Computed values

BiSbTe3, sheet, isotropic in-plane strain of +3%
functional: PBE+D3(BJ)
electron effective mass: 0.09 m_0

zinc-blende GaSb (F-43m)
functional: DFT-HSE06
computed minimum direct energy gap: 0.663 eV
lab value: band gap = 0.81 eV (zincblende, 4 K)